First-principles data

Q: What does PBEsol give for Ba2CdO6Se (Fm-3m, No. 225) (remark: doubtful: the gap is so narrow that the bands may be crossed or inverted)?
A: The calculated direct gap E_g,dir is 0.043 eV.

Task: estimate the MACE-MPA-0 (machine-learned potential) result for LiPd6Pt4Zn (I4/mmm, No. 139).
Answer: C44 82.30 GPa, ν_H 0.340, polycrystalline longitudinal elastic wave velocity v_l 4.192 km s⁻¹, polycrystalline shear wave velocity 2.064 km s⁻¹ and Debye temperature (elastic) 280.2 K

Q: What does N12-SX give for As2CuGa3Se2 (P-4m2, No. 115)?
A: The calculated direct gap E_g,dir is 1.018 eV.

Q: What does r²SCAN+SOC give for Ca3Sn2Zn (P4/mmm, No. 123)?
A: The calculated band gap is 0.00 eV.

In the lab, In2S3 (β, I41/amd) shows a smallest direct gap of 2.03 eV (300 K, optical).
Task: estimate the HSE06 result for In2S3 (C2/m, No. 12).
Answer: calculated direct gap E_g,dir 1.868 eV

Task: estimate the LDA result for GeSi (P-6m2, No. 187).
Answer: calculated direct gap E_g,dir 0.557 eV

Task: estimate the PBEsol result for Al2InN3 (P3m1, No. 156) ([0001] axis strained uniaxially by -1%).
Answer: energy relative to the unstrained structure 1.338 meV/atom and uniaxial stress σ (positive in tension) -3.427 GPa

Q: What does evGW@r²SCAN give for Cd2Hg2S5Zn (R3m, No. 160)?
A: The calculated direct gap E_g,dir is 1.175 eV.

Task: estimate the LDA result for Hf2ZrLiN (P4/mmm).
Answer: density of electronic states g(E) within roughly 0.2 eV on either side of the Fermi level 0.550 states/eV per atom

Task: estimate the HSE06 result for YScCu2O2Se2 (P4mm).
Answer: calculated band gap 2.19 eV

Task: estimate the r2SCAN result for Al4NiSn (P4/mmm, No. 123).
Answer: density 4.295 g/cc, avg. NN distance r_NN 2.506 angstrom, lattice parameter along the a axis 4.083 angstrom, c 6.617 angstrom and average Sn-site bond length (8 nearest neighbors) 2.838 angstrom

Task: estimate the r2SCAN result for MgBeSn2P2As2 (P1) (+3% biaxial strain in the (001) plane).
Answer: volume 24.2 Å^3/atom

Task: estimate the r²SCAN0 result for AlB2GaO7Sr (R3, No. 146) ((0001) in-plane biaxial strain of +3%, no out-of-plane cell relaxation).
Answer: calculated band gap 6.99 eV

Experiment gives MnTe (F-43m) a highest zone-centre phonon of 190 cm⁻¹ (film, 17 K, Raman scattering).
Q: What does r2SCAN give for zinc blende MnTe (remark: without LO-TO splitting)?
A: The highest-frequency Γ mode without LO–TO splitting is 178 cm⁻¹.

Task: estimate the HSE06 result for Ca2Ge6PdPt (Amm2, No. 38).
Answer: calculated band gap 0.00 eV

Q: What does SG4 give for Pt4Ru2ScZr5 (I4mm, No. 107)?
A: The volume is 17.6 Å^3/atom.

Task: estimate the vdW-DF3-opt2 result for Ir3NbW2 (P4/mmm, No. 123).
Answer: density of electronic states g(E) within roughly 0.2 eV on either side of the Fermi level 0.628 states/eV per atom

Task: estimate the TM result for As2Ba3Cd3H3Sb (R3, No. 146).
Answer: volume 23.2 Å^3/atom

When OSn (P4/nmm) is measured, the volume is 17.48 Å³/atom (diffraction).
Task: estimate the r2SCAN result for OSn (Fm-3m, No. 225).
Answer: volume 16.4 Å^3/atom

Q: What does PBEsol give for BrFr6IS2 (P-6m2, No. 187)?
A: The formation energy is -1.17 eV per atom.

Q: What does r2SCAN give for Al3N2P (Imm2) (-0.8% biaxial strain in the (001) plane)?
A: The energy relative to the unstrained structure is 1.161 meV/atom and the direction-averaged in-plane stress σ_ip (positive for tension) is -1.758 GPa.

Task: estimate the HSE06 result for SiTa (Pnma, No. 62).
Answer: calculated band gap 0.00 eV

Task: estimate the PBEsol result for Al3AsInP2Sb (Amm2, No. 38) (pressure: 6 GPa) (remark: without LO-TO splitting).
Answer: highest-frequency Γ mode without LO–TO splitting 439 cm⁻¹

Task: estimate the r2SCAN result for Al2B3P4Sb (R3m) (remark: without LO-TO splitting).
Answer: highest-frequency Γ mode without LO–TO splitting 757 cm⁻¹

As measured, As4Mg (P41212) has a formation enthalpy of -126 kJ/mol, or -0.261 eV/atom (298 K).
Q: What does BEEF-vdW give for As4Mg (P21/c, No. 14)?
A: The formation energy is -0.22 eV per atom.

Task: estimate the PET-MAD-S 1.6 (machine-learned potential) result for BeS4TeZn4 (R3m, No. 160) ([11-20] axis strained uniaxially by -2.4%).
Answer: volume 20.0 Å^3/atom

Q: What does LDA give for NaRhTe2 (R-3m, No. 166) (remark: doubtful: the gap is so narrow that the bands may be inverted)?
A: The hole conductivity effective mass (directional harmonic mean) is 0.564 m_e.

Task: estimate the r2SCAN result for HfNiPb (F-43m).
Answer: lowest zone-center optical phonon frequency (negative if imaginary) 141.8 cm⁻¹, mean κ_lat (T = 300 K) 15.88 W/(m·K) and Tr(κ_L)/3 at room temperature with zero isotopic mass variance 16.02 W/(m·K)

Q: What does PBEsol give for GeMgN2 (I-42d, No. 122)?
A: The hole conductivity effective mass (directional harmonic mean) is 0.535 m_e, the G_Hill is 78.79 GPa, the Young's modulus (Voigt–Reuss–Hill average) is 202.3 GPa, the C11 is 244.2 GPa and the C12 is 100.4 GPa.

Q: What does MACE-MPA-0+D3(BJ) (machine-learned potential) give for 3R-GaSe ([1-100] axis strained uniaxially by +2.4%)?
A: The energy relative to the unstrained structure is 3.386 meV/atom and the uniaxial stress σ (positive in tension) is 1.832 GPa.

Task: estimate the r²SCAN+D3(BJ)-ATM result for MoRu3 (P63/mmc, No. 194).
Answer: density of electronic states g(E) within roughly 0.2 eV on either side of the Fermi level 0.907 states/eV per atom

Task: estimate the r2SCAN result for NiSiSr (P4/nmm, No. 129) (under biaxial strain of -0.5% in the (001) plane).
Answer: density of electronic states g(E) within roughly 0.2 eV on either side of the Fermi level 0.563 states/eV per atom, energy relative to the unstrained structure 0.316 meV/atom and direction-averaged in-plane stress σ_ip (positive for tension) -0.520 GPa